{"compound": "LaCo2AsN", "space_group": "Cmcm, No. 63", "system": "(100) slab, thickness t = 7.5 Å", "measured": "bulk LaCo2AsN (Cmcm): band gap = 0 eV (metallic, no gap)", "method": "DFT-HSE06", "calculated band gap Eg [eV]": 0.00}
{"compound": "Hf3Se4", "space_group": "C2/m", "system": "(110) surface, 13.7 Å film", "method": "DFT-HSE06", "calculated band gap Eg [eV]": 0.00}
{"compound": "Mg2Rh3Ge2", "space_group": "R-3m, No. 166", "system": "(10-11) slab, thickness t = 10.9 Å", "method": "r2SCAN+SOC", "calculated band gap Eg [eV]": 0.00}
{"compound": "ordered Al0.5In0.25Ga0.25P0.75Sb0.25", "space_group": "Amm2, No. 38", "method": "r2SCAN+rVV10+SOC", "calculated band gap Eg [eV]": 0.96}